According to rigid-ion Morse (force field), NiTiO3 (space group R3c) (remark: not the ground state) has a highest Γ-point phonon frequency of the simulation cell of 820.4 cm^-1. According to PET-OMat-S (machine-learned potential), Mg-site Mn (4-fold site) in Mg2AuZnSn2 (space group R3m, rhombohedral) (1-in-8 replacement) has a substitution energy E_sub of 0.85 eV. At the HSE06@PBE level, B1 strontium monosulfide shows a theoretical min. direct gap of 3.996 eV. Measurements on it find a smallest direct gap of 4.83 eV (NaCl type, single crystal, 2 K, direct gap at X point). According to r2SCAN+D3(BJ), W-site Cr in WMoS4 (space group P-6m2, hexagonal) (1-in-4 replacement) (remark: doubtful) has an a of 3.156 Å, a lattice constant c of 12.32 Å, a doped-site bond distance d_avg, averaged over the 6 nearest neighbours of 2.330 Å and a per-atom volume change ΔV/V_0 of -1.144 %. According to DFT-PBE, a bcc elemental iron(111) slab (d_slab = 6.6 Å) has a work function Φ of 3.94 eV. In experiments on the (111) surface of Fe (Im-3m), the work function is 4.81 eV ((111) face). According to DFT-PBEsol, O-site As (site 4 of 4) in BST 50/50 (space group Pm, monoclinic) (1-in-18 replacement) (remark: doubtful) has a net spin magnetic moment per cell of 0.500 μ_B and a largest atomic spin magnetic moment of 0.161 μ_B. According to DFT-PBEsol, Ni-site Pt in nickel cobalt sulphide (space group I41/amd, tetragonal) (1-in-4 replacement) has a D(E) averaged from about 0.4 eV below to about 0.4 eV above E_F of 0.512 states/eV per atom. According to DFT-PBEsol, rubidium aluminate (space group Pna21, orthorhombic) has an average electron effective mass of 0.38 m₀. According to PET-MAD-S 1.6 (machine-learned potential), Te-site Bi in 1T-zirconium(IV) telluride (space group P-3m1, trigonal) (1-in-18 replacement) (remark: doubtful: it includes the strain energy of another functional's geometry) has a substitution energy E_sub of 1.81 eV. At the HSE06@PBE level, the (11-20) surface of CuPt-ordered InGaP2 (space group R3m) (6.1 Å film) shows a VBM depth below vacuum of 5.71 eV. At the RPBE+D3 level, a Zn3SeTe2(11-20) slab (space group P3m1, trigonal) (d_slab = 4.3 Å) shows a VBM depth below vacuum of 5.42 eV. According to DFT-PBE, the (11-20) surface of wurtzite CdSe (space group P63mc) (4.3 Å film) has an electron affinity of 3.67 eV. Experimentally, CdSe (P63mc) has an electron affinity of 4.95 eV (approximate value). According to optB88-vdW, a 2D sheet of WMoSe4 (space group Pmma, orthorhombic) (3 ML) has an average electron effective mass of 0.71 m₀. At the DFT-PBEsol level, a Pb5Se3Te2(100) slab (space group C2/m, monoclinic) (d_slab = 12.7 Å) shows a VBM depth below vacuum of 4.83 eV. According to PBE+D3(BJ), a Sr3As4(010) slab (space group Fdd2, orthorhombic) (d_slab = 13.3 Å) has an electron affinity of 2.70 eV. At the r2SCAN+rVV10 level, α-gallia (space group R-3c, rhombohedral) shows a theoretical band gap of 3.40 eV. In experiments on Ga2O3 (R-3c), the band gap is 5.1 eV (α, corundum). According to optB88-vdW, a neutral missing Zn atom in MgZnO2 (space group P3m1, trigonal) (36 atoms per supercell, pure elements as reference) (remark: doubtful: it includes the strain energy of another functional's geometry) has a formation enthalpy of 5.91 eV. According to DFT-PBE, RhPt (space group R-3m, rhombohedral) has a D(E) averaged from about 0.2 eV below to about 0.2 eV above E_F of 1.626 states/eV per atom and a mean carrier speed at the Fermi energy of 4.395 10⁵ m/s. At the DFT-PBEsol level, a hcp palladium(10-10) slab (d_slab = 9.4 Å) (remark: doubtful: the cells may differ in a second way, such as a distortion that only some of them made, so their differences needn't come from the stated change) shows a D(E) averaged from about 0.2 eV below to about 0.2 eV above E_F of 1.725 states/eV per atom. According to MACE-MPA-0 (machine-learned potential), Cu-site Mg (site 1 of 2) in famatinite-type Cu3AsSe4 (1-in-12 replacement) has a substitution energy E_sub of -1.64 eV. According to DFT-PBE, Ta-site Ir (site 1 of 2) in LuScTa2O8 (space group P2, monoclinic) (1-in-4 replacement) (remark: doubtful: it includes the strain energy of another functional's geometry) has a substitution energy E_sub of 8.62 eV. According to DFT-PBEsol, Pb3S2Se (space group P-3m1, trigonal) has a formation energy of -0.55 eV atom⁻¹. According to DFT-PBEsol, a hcp strontium(10-10) slab (d_slab = 10.9 Å) has a surface energy γ of 0.40 J m-2. According to DFT (LDA), the (10-10) surface of ScGaN2 (space group R-3m) (4.5 Å film) has a VBM depth below vacuum of 3.34 eV.